{"formula": "rhombohedral yttrium hypocarbide", "sg": "#166", "case": "biaxially strained by +1.5% in the (0001) plane", "experimental value": "unstrained Y2C (R-3m): volume 22.71 Å³/atom (diffraction)", "xc": "PBE", "V/N [Å³/atom]": 23.6}
{"formula": "cubic ZnLa", "sg": "#221", "experimental value": "volume 26.37 Å³/atom (diffraction)", "xc": "PBEsol", "V/N [Å³/atom]": 25.1}
{"formula": "γ-molybdenum monocarbide", "sg": "#187", "case": "-0.75% [11-20] uniaxial strain", "xc": "PBE", "V/N [Å³/atom]": 10.3}
{"formula": "rock-salt TiC", "sg": "Fm-3m", "experimental value": "volume 10.13 Å³/atom (diffraction)", "xc": "PBE", "V/N [Å³/atom]": 10.2}
{"formula": "cubic AlB₃N₄", "sg": "#215", "xc": "PET-MAD-S 1.6 (machine-learned potential)", "V/N [Å³/atom]": 7.0}
{"formula": "alpha-ditantalum carbide", "case": "biaxially strained by -2.4% in the (0001) plane", "experimental value": "unstrained Ta2C (P-3m1): volume 13.77 Å³/atom (293 K, diffraction)", "xc": "RPBE", "V/N [Å³/atom]": 13.7}
{"formula": "elemental silicon-I", "case": "6 GPa", "experimental value": "Si (Fd-3m) at ambient pressure: volume 20.02 Å³/atom (300 K, diffraction)", "xc": "r2SCAN+rVV10", "V/N [Å³/atom]": 19.0}
{"formula": "rhombohedral LiO₃Br", "sg": "#160", "xc": "r²SCAN", "V/N [Å³/atom]": 16.1}
{"formula": "Nb", "sg": "Im-3m", "experimental value": "volume 18.56 Å³/atom (diffraction)", "xc": "PET-OMat-S (machine-learned potential)", "V/N [Å³/atom]": 18.3}
{"formula": "tetragonal AlBP₂", "sg": "#115", "case": "5 GPa", "xc": "PBEsol", "V/N [Å³/atom]": 15.1}
{"formula": "tetragonal ZrCo₂Si₂", "sg": "#139", "case": "10 GPa", "xc": "PET-OMAD-S (machine-learned potential)", "V/N [Å³/atom]": 12.5}
{"formula": "monoclinic Mg₂SrSb₂", "sg": "#12", "experimental value": "Mg2SrSb2 (P-3m1): volume 29.96 Å³/atom (diffraction)", "xc": "PBEsol", "V/N [Å³/atom]": 29.7}
{"formula": "MoP2", "sg": "P6/mmm", "xc": "PBE", "V/N [Å³/atom]": 14.0}
{"formula": "trigonal Bi₂Mg₂Ba", "sg": "#164", "experimental value": "volume 33.63 Å³/atom (diffraction)", "xc": "PBEsol", "V/N [Å³/atom]": 33.3}
{"formula": "α-elemental boron", "sg": "#166", "case": "biaxially strained by -3% in the (0001) plane", "experimental value": "unstrained B (R-3m): volume 7.32 Å³/atom (diffraction)", "xc": "PBEsol", "V/N [Å³/atom]": 6.7}
{"formula": "Cu3Au-type Cu₃Pt", "xc": "PBEsol", "V/N [Å³/atom]": 12.4}
{"formula": "tetragonal Al₅MoTaTi", "sg": "#123", "xc": "r2SCAN+SOC", "V/N [Å³/atom]": 15.7}
{"formula": "B1 muriate of potash", "experimental value": "volume 31.08 Å³/atom (298 K, diffraction)", "xc": "PBEsol+D3(BJ)", "V/N [Å³/atom]": 28.6}
{"formula": "tetragonal AlRu₂Ta", "sg": "#123", "xc": "AM05", "V/N [Å³/atom]": 14.3}
{"formula": "wurtzite SiGe", "sg": "P63mc", "case": "+2.4% biaxial strain in the (0001) plane", "xc": "LDA", "V/N [Å³/atom]": 21.4}
{"formula": "rhombohedral AlInNSb", "sg": "#160", "xc": "r²SCAN", "V/N [Å³/atom]": 21.6}
{"formula": "trigonal trimagnesium diantimonide", "sg": "#164", "case": "biaxially strained by -1.5% in the (0001) plane", "experimental value": "unstrained Mg3Sb2 (P-3m1): volume 26.18 Å³/atom (diffraction)", "xc": "r²SCAN", "V/N [Å³/atom]": 25.6}
{"formula": "CaF2", "sg": "Fm-3m", "case": "-0.5% biaxial strain in the (001) plane", "experimental value": "unstrained CaF2 (Fm-3m): volume 13.59 Å³/atom (diffraction)", "xc": "PET-OMat-S (machine-learned potential)", "V/N [Å³/atom]": 13.9}
{"formula": "orthorhombic thallium monoiodide", "sg": "#63", "experimental value": "volume 38.86 Å³/atom (diffraction)", "xc": "PBEsol", "V/N [Å³/atom]": 36.9}